Simulation summary

ScSbTi4O11 (Cm, monoclinic) was studied in GGA-PBEsol, where its volume equals 11.9 Å^3/atom.

ZrTi3Ta4Si4 (Amm2, orthorhombic) was studied in GGA-PBEsol (remark: doubtful: it relaxed to a cell whose proportions differ from the given one's by over 8%), where its formation enthalpy equals -0.60 eV per atom.

Within HISS, TiNbSi4C6 (Pmm2) (remark: without LO-TO splitting) is found to have an ω_max(Γ) of 925 cm-1.

Within r²SCAN+D3(BJ)-ATM, TaPt3Zn2 (P4/mmm, tetragonal) (with the lattice vectors of VPt3Zn2) is found to have a calculated bandgap of 0.00 eV.

Within optB88-vdW, ZnNiO2 (Pmmm) (remark: doubtful: it includes the strain energy of another functional's geometry) is found to have a formation enthalpy of -1.20 eV per atom.

CaZnSiTe4 (I-4, tetragonal) was studied in GGA-PBEsol, where its B0 equals 18 GPa.

Within HSE06 hybrid DFT, rhombohedral molybdenum diboride (remark: without LO-TO splitting) is found to have an ω_max(Γ) of 933 cm-1.

Zr2TiC3 (I4/mmm, tetragonal) was studied in r2SCAN meta-GGA, where its D(E) averaged from about 0.2 eV below to about 0.2 eV above EF equals 0.118 states/eV per atom, its polarization-averaged intraband plasma energy equals 2.811 eV, its intraband plasma energy for polarisation parallel to the basal plane equals 2.726 eV, its ρ × λ (directional average) equals 36.43 10⁻¹⁶ Ω m², its basal-plane ρλ equals 38.38 10⁻¹⁶ Ω m² and its ρλ along the c-axis equals 33.07 10⁻¹⁶ Ω m².

Within GGA-PBEsol, Y2PtPdP2 (P-6m2, hexagonal) is found to have a volume of 18.4 Å^3/atom.

Within HSE06 hybrid DFT, Zr3AlC (Pm-3m) (on the lattice of Ti3AlC) (remark: without LO-TO splitting) is found to have an ω_max(Γ) of 841 cm-1.

beta-cristobalite silicon(IV) oxide (I-42d, tetragonal) (+1% axial strain in the [110] direction) was studied in HSE06 hybrid DFT, where its calculated minimum direct energy gap equals 7.642 eV. Experimentally, unstrained SiO2 (P42/mnm) has an optical gap of 8.75 eV (single crystal, 290 K, optical absorption threshold).

Zn3Ga2Se6 (R3, rhombohedral) (-1% axial strain in the [0001] direction) was studied in GGA-PBEsol, where its E_strain equals 0.703 meV atom⁻¹ and its uniaxial stress σ (positive in tension) equals -0.965 GPa.